Computed values

| Formula | Space group | Case | lab value | Method | Volume [Å³ per atom] |
|---|---|---|---|---|---|
| HfZrAsN | R3m | - | - | HSE06 | 15.4 |
| HfSnSSe3 | P3m1 | at p = 1.5 GPa | - | rVV10 | 24.8 |
| ThTlInF6 | P-6 | - | - | HSE06 | 17.9 |
| CaGeF6 | Fm-3m | at p = 4 GPa | - | r²SCAN | 15.7 |
| Hf2RuCu | Fm-3m | uniaxial strain ε = -0.8% along [110] | - | r²SCAN+SOC | 16.8 |
| Si3Ge2Sn | I-4m2 | uniaxial strain ε = +1.2% along [001] | - | GFN1-xTB (tight binding) | 24.2 |
| TaNbW6 | P4/mmm | - | - | BEEF-vdW | 16.6 |
| barium hexafluoroiridate(IV) | R-3m | -1.5% (11-20) biaxial strain | unstrained BaIrF6 (R-3): volume 14.38 Å³/atom (293 K, diffraction) | r²SCAN | 14.5 |
| Ta2Mo3 | R-3m | - | - | HSE06 | 16.3 |
| LaPd2As2 | Fmmm | - | - | PET-OMAD-S (machine-learned potential) | 19.1 |
| Pb5Se4Te | Immm | - | - | r²SCAN | 30.6 |
| HfTi3P4 | Pm-3m | - | - | r²SCAN+rVV10+SOC | 16.1 |
| Zr6AuSn | Pm-3 | - | - | PET-OMat-S (machine-learned potential) | 21.6 |
| ZnIr2Te4 | Fd-3m | - | - | PET-OMAD-S (machine-learned potential) | 25.1 |
| MgScSe2 | R-3m | - | - | HISS | 20.2 |
| K2InBr5 | C2 | - | - | r²SCAN | 40.3 |
| NaCdAs | P-6m2 | - | NaCdAs (Pnma): volume 22.71 Å³/atom (diffraction) | SCAN | 26.0 |
| FeSbAs | Pmn21 | - | - | HSE06 | 17.1 |
| Zr4W | I4/m | - | - | GGA-PBEsol | 20.7 |
| CdS | P63mc | at 10 GPa | CdS (F-43m) at ambient pressure: volume 24.81 Å³/atom (diffraction) | GGA-PBEsol | 21.8 |
| SrCa3S4 | P4/mmm | - | - | HSE06 | 24.3 |
| rutile TiO2 | P42/mnm | - | volume 10.39 Å³/atom (diffraction) | LDA | 10.1 |
| Nb2Pt | I4/mcm | at p = 6 GPa | - | GGA-PBEsol | 16.9 |
| NaRbKAs | F-43m | - | - | r²SCAN | 33.7 |
| La2AsS | P4/mmm | - | - | GGA-PBEsol | 26.5 |
| Cd4PbTe5 | R3m | - | - | MACE-MPA-0+D3(BJ) (machine-learned potential) | 37.3 |
| Al5As2Sb3 | R-3m | -3% (11-20) biaxial strain | - | HSE06 | 20.5 |
| Ga4BAs5 | I-4m2 | uniaxial strain ε = +2% along [100] | - | revPBE0 | 21.4 |
| AgCuMnSiTe4 | I-4 | - | - | GGA-PBEsol | 27.7 |
| hafnium monosulfide | I41md | - | - | HSE06 | 17.0 |
| CdSbAs | R3m | - | - | GGA-PBEsol | 24.2 |
| Ga2TeS2 | I41md | - | - | GGA-PBEsol | 25.2 |